Benchmark for CsTiO(AsO4) (Pna21)

### Volume
| source | value | notes |
|---|---|---|
| DFT-r2SCAN | 15.53 Å³/atom | calculated |
| DFT-HSE06 | 15.54 Å³/atom | calculated |
| experiment | 15.47 Å³/atom | 297 K, diffraction |

### Density
| source | value | notes |
|---|---|---|
| DFT-HSE06 | 4.48 g/cm³ | calculated |
| DFT-r2SCAN | 4.49 g/cm³ | calculated |
| experiment | 4.511 g/cm³ | single crystal |